Computed values

## calcium tetraborate (space group Cmcm), under biaxial strain of +3.6% in the (001) plane, other dimensions fixed
HSE06 results
calculated band gap: 8.3 eV

## Be₄Zn₂Se₅Te (space group P3m1), -0.5% (0001) biaxial strain
r2SCAN results
calculated band gap: 2.4 eV

## La5ZnPb3 (space group P63/mcm)
HSE06 results
calculated band gap: 0.0 eV

## In₅Ga₃Se₇S (space group P3m1)
GW (G₀W₀@PBEsol) results
calculated band gap: 1.3 eV

## B2 FeCo (space group Pm-3m)
SCAN+rVV10 results
calculated band gap: 0.0 eV
experiment: FeCo (phase not stated): band gap = 0 eV (metallic, no gap)

## Co₆PtNi (space group C2/m), +1.2% axial strain in the [100] direction
r2SCAN results
calculated band gap: 0.0 eV

## Pb₄CGe₃ (space group P3m1)
optB88-vdW results
calculated band gap: 0.0 eV

## CsKMoOF₅ (space group Imm2), -1% (010) biaxial strain
r2SCAN results
calculated band gap: 1.7 eV

## SrInAlF6 (space group P312)
HSE06 results
calculated band gap: 5.0 eV

## Ru4Si3Ge (space group R3), +1.2% uniaxial strain along [1-100]
rSCAN results
calculated band gap: 0.2 eV

## GePb₈C (space group R3m)
r2SCAN results
calculated band gap: 0.0 eV

## TiTaSTe₃ (space group P3m1)
r2SCAN results
calculated band gap: 0.0 eV

## KGaBr6 (space group P1), -3% uniaxial strain along [001]
r²SCANh results
calculated band gap: 3.2 eV

## WTi3S4Se4 (space group R3m)
HSE06 results
calculated band gap: 0.0 eV

## FeZn₆ (space group Fm3̄m), +3% (111) biaxial strain
EV93 results
calculated band gap: 0.0 eV

## Al₅As₂Sb₃ (space group R3̄m)
HSE06 results
calculated band gap: 0.0 eV

## trirutile-type lithium hexafluorotitanate, at p = 6 GPa
HSE06 results
calculated band gap: 6.8 eV

## Y2OS2 (space group P4/nmm), on the lattice of Bi2OS2
r2SCAN results
calculated band gap: 0.4 eV

## Rb₂AgCrI₆ (space group P3̄m1), FM
LDA results
calculated band gap: 0.4 eV

## Na₂GaH₅ (space group P4/mmm)
r2SCAN results
calculated band gap: 0.8 eV

## Ga₄B₃P₇ (space group R3)
optB88-vdW results
calculated band gap: 1.3 eV

## Mg2Cd3InCu2 (space group C222)
HSE06 results
calculated band gap: 0.0 eV

## La₃Co₇Pd₂ (space group R3̄m)
HSE06 results
calculated band gap: 0.0 eV

## Ru2GeSi (space group P21), +2.4% biaxial strain in the (010) plane
LDA+SOC results
calculated band gap: 0.0 eV
experiment: unstrained RuSi0.5Ge0.5 (alloy, P213): band gap = 0.2 eV (electrical transport)